Simulation summary

| Crystal | Space group | Case | Theory | Remark | Result | measured |
|---|---|---|---|---|---|---|
| La2NiGaSn5 | Amm2 | - | Eliashberg theory (on r2SCAN's linear response, with PBEsol's spin-orbit correction) | - | product of λ and the phonons' mean square energy in r2SCAN, with any correction for spin-orbit coupling 70 meV²; logarithmic mean energy of the phonons that couple in r2SCAN, with any correction for spin-orbit coupling 10.4 meV | - |
| La2Cu15Al2 | R-3m | - | anisotropic Eliashberg theory in PBEsol | - | superconducting temperature by anisotropic Eliashberg theory 0.9 K | - |
| Er4 Ni3 Si1 | Pmm2, orthorhombic | - | DFT (r2SCAN) | - | density 9.17 g/cm³; energy above competing phases 30 meV/atom; states at Fermi level 0.63 per eV per atom | - |
| Cr1 V5 | Cmmm, orthorhombic | - | DFT (r2SCAN) | - | ratio of the second-greatest to the greatest of the three principal plasma energies 0.85; share of sunlight that a flat surface absorbs 37 %; transmittance of daylight through a film 10 nm thick 18 %; plasmonic quality −ε1/ε2 at 633 nm 0.00; reflectance at 633 nm 53 %; contrast of the reflectance between polarisations at 633 nm 3 points | - |
| Cu4Te5S | Pmmn | (010) surface | DFT (r2SCAN) | - | surface energy 0.23 J/m2 | - |
| Mg3MoO6 | R3 | - | r2SCANh | - | magnetic moment 0.00 μB/atom | - |
| NaInTe2 | I4/mcm | (310) surface | DFT (r2SCAN) | - | surface energy 0.26 J/m2 | - |
| K2Cd(CO3)2 | R-3m | - | DFT (r2SCAN) | - | static dielectric constant 7.3 | - |
| weberite-type Ca2Sb2O7 (110) surface | - | - | DFT (r2SCAN) | may be polar | surface energy 1.58 J/m2 | - |
| CsCr2Se4 | P2/m | - | DFT (r2SCAN) | the magnetic order is undecided | magnetic moment 0.76 μB/atom | - |
| Al2 Cu3 Pd4 | I4/mmm, tetragonal | - | DFT (PBEsol) | - | magnetic moment 0.00 μB/atom | - |
| Li2 P2 Zr1 | P-3m1, trigonal | - | DFT (r2SCAN) | - | density 3.25 g/cm³; energy above competing phases -22 meV/atom; cohesive energy 4.22 eV/atom; states at Fermi level 0.03 per eV per atom | - |
| In1 Li5 S4 | P21/m, monoclinic | - | r2SCANh | - | magnetic moment 0.00 μB/atom | - |
| Cl5 Cs1 Hg2 | P21/m, monoclinic | - | DFT (r2SCAN) | - | electronic permittivity 3.39 | - |
| Au1 Pb3 | I-42m, tetragonal | - | DFT (r2SCAN) | - | formation energy -0.07 eV/atom | formation enthalpy = -6.41 kJ/mol, or -0.0166 eV per atom (at 298 K, by solution calorimetry in liquid lead) |
| ZrSb | Cmcm | - | vdW-DF-cx | - | magnetic moment 0.00 μB/atom | - |